r2SCAN+rVV10 gives cubic lead monoxide (F-43m) a formation energy from the elements of -1.00 eV atom⁻¹. In the lab, PbO (P4/nmm) shows a formation enthalpy of -219.2 kJ/mol, or -1.136 eV/atom (red form).
hybrid DFT (HSE06) gives α-PbO2-type SnO2 (Pbcn) a formation energy from the elements of -1.71 eV atom⁻¹. Experimentally, SnO2 (tetragonal, P42/mnm) has a formation enthalpy of -580.7 kJ/mol (298 K).
BEEF-vdW gives Fr2NiF6 (Fm-3m) (remark: doubtful: it includes the strain energy of another functional's geometry) a formation energy from the elements of -2.27 eV atom⁻¹.
PET-OMat-S (machine-learned potential) predicts that cubic Pt3Sn (Fm-3m) has a formation energy from the elements of -0.24 eV atom⁻¹. Experiment gives Pt3Sn (Pm-3m) a formation enthalpy of -200 kJ/mol, or -0.52 eV per atom (give or take 0.022, at 298 K, by direct calorimetry).